According to rev-vdW-DF2, trigonal TiSi2C3 [P3m1] has a density of states within about 0.2 eV of the Fermi energy of 0.338 states/eV per atom. Experimentally, HFeO2 (Pnma) has an ordered moment of 3.8 μB (powder, for Fe, quoted from Bocquet and Kennedy). At the DFT-LDA level, lepidocrocite (HFeO2) [Cmcm] (remark: not the ground state) shows a density of states within about 0.2 eV of the Fermi energy of 0.660 states/eV per atom, a spin polarization near the Fermi level of -29.31 % and a max. atomic spin moment ms of 3.941 μB. Measurements on Pd (Fm-3m) find a shear modulus of 43 GPa (polycrystal, coarse-grained, fully dense), a Young's modulus of 113 GPa (291 K), a C11 of 226.2 GPa (280 K) and a C12 of 173 GPa (single crystal, 298 K). According to DFT (r2SCAN), palladium has a density of states within about 0.2 eV of the Fermi energy of 2.059 states/eV per atom, an average Fermi velocity of 2.923 10⁵ m/s, a polycrystalline shear modulus in the Voigt-Reuss-Hill approximation of 43.14 GPa, an E_VRH of 120.2 GPa, an elastic stiffness coefficient c11 of 217.2 GPa and an elastic stiffness coefficient c12 of 171.3 GPa. According to DFT (r2SCAN), trigonal NbMoN2 [P-3m1] has a density of states within about 0.2 eV of the Fermi energy of 0.395 states/eV per atom and an average Fermi velocity of 6.091 10⁵ m/s. According to DFT (r2SCAN), rock-salt ZnTe [Fm-3m] has a density of states within about 0.2 eV of the Fermi energy of 0.430 states/eV per atom and an average Fermi velocity of 6.251 10⁵ m/s. According to DFT (PBEsol), rhombohedral Ti4C3 [R3m] (uniaxial strain ε = -2% along [0001]) has a density of states within about 0.2 eV of the Fermi energy of 0.390 states/eV per atom, an E_strain of 3.977 meV atom⁻¹ and a uniaxial stress σ (positive in tension) of -5.558 GPa. At the DFT (PBE) level, orthorhombic ZrTaGe2 [Pmm2] (uniaxial strain ε = -2.4% along [010]) shows a density of states within about 0.2 eV of the Fermi energy of 0.565 states/eV per atom, an E_strain of 6.057 meV atom⁻¹ and a uniaxial stress σ (positive in tension) of -4.255 GPa. At the revPBE level, orthorhombic SrCaMn2O5 [Pmmm] shows a density of states within about 0.2 eV of the Fermi energy of 0.117 states/eV per atom, a spin polarization near the Fermi level of 40.91 % and a max. atomic spin moment ms of 3.136 μB. At the DFT (PBE) level, B2 AuZn [Pm-3m] shows a density of states within about 0.2 eV of the Fermi energy of 0.221 states/eV per atom. At the DFT-LDA level, monoclinic Ni2Pd2Si3Ge [Pm] (keeping the Pt2Pd2Si3Ge lattice) shows a density of states within about 0.2 eV of the Fermi energy of 0.349 states/eV per atom. According to DFT (PBEsol), Mn3Fe3Ga2 [C2/m] (+1.6% biaxial strain in the (010) plane) has a density of states within about 0.2 eV of the Fermi energy of 0.925 states/eV per atom, a spin polarization near the Fermi level of 1.78 %, a max. atomic spin moment ms of 1.949 μB, an E_strain of 1.666 meV atom⁻¹ and a direction-averaged in-plane stress σip (positive for tension) of 1.255 GPa. At the BLYP level, bcc tantalum (uniaxial strain ε = +2.4% along [110]) shows a density of states within about 0.2 eV of the Fermi energy of 1.462 states/eV per atom, an average Fermi velocity of 5.582 10⁵ m/s, an E_strain of 4.979 meV atom⁻¹ and a uniaxial stress σ (positive in tension) of 3.327 GPa.